Simulation summary

L12 Fe3Ni, ε_[001] = +1%, uniaxial by EAM (force field) => elastic strain energy 0.285 meV per atom, axial stress under uniaxial loading (tensile positive) 0.916 GPa
ordered WS1.5Se0.5 in P2/m, no. 10 by PBE+D3(BJ) => formation enthalpy -0.9 eV atom⁻¹
Sr2TiSnO6 in P4/mmm, no. 123 by r²SCAN (remark: doubtful: it includes the strain energy of another functional's geometry) => formation enthalpy -3.0 eV atom⁻¹
AlB3N4 in P-6m2 by GGA-PBE => calculated lowest direct bandgap 3.526 eV
ScAlN2 in P4/mmm, -1.5% biaxial strain in the (100) plane by GGA-PBE (remark: doubtful) => static dielectric constant ε_0 65
Zr2Nb3C2N3 in Cm, no. 8, ε_[100] = +4.5%, uniaxial by r²SCAN (remark: doubtful: it includes the strain energy of another functional's geometry) => elastic strain energy 18.58 meV per atom
VN in P-62m, no. 189 by MACE-MPA-0 (machine-learned potential) => volume 9 Å³/atom [measured: VN (Fm-3m): volume 8.77 Å³/atom (diffraction)]
CoSe in P6_3/mmc, no. 194 by DFT-LDA => electronic density of states near the Fermi level (within about 0.2 eV) 0.883 states/eV per atom, avg. Fermi velocity v_F 3.295 10⁵ m/s
MgAgCu in Imma, no. 74 by GGA-PBEsol => electronic density of states near the Fermi level (within about 0.2 eV) 0.387 states/eV per atom
TaTiSi2 in R-3m by PET-OMat-S (machine-learned potential) => bulk modulus B_0 127 GPa
ordered MoReS2.5Se1.5 in Cm, no. 8, +2.4% biaxial strain parallel to (100) by PBE+D3(BJ) => volume 18 Å³/atom
PtS2 in Pa-3, no. 205 by optB88-vdW => calculated E_gap 0.0 eV [measured: PtS2 (P-3m1): band gap 0.7 eV (powder, quoted from Hulliger)]
YRe2FeO8 in P2/c, no. 13 by PBE+U => maximum spin magnetic moment on a single atom 3.710 μB
Sb2Se2Te in R-3m, +2% biaxial strain in the (0001) plane by PBE+D3(BJ) (remark: without LO-TO splitting) => highest phonon wavenumber at q = 0 (without LO–TO splitting) 184 cm-1
HfZrN2 in P4/mmm, -0.8% biaxial strain in the (001) plane by r²SCAN => volume 12 Å³/atom
rutile MgF2 in P4_2/mnm, no. 136, -2.4% biaxial strain parallel to (001) by GGA-PBE => calculated lowest direct bandgap 7.153 eV [measured: unstrained MgF2 (P42/mnm): band gap 12.4 eV (reflectance)]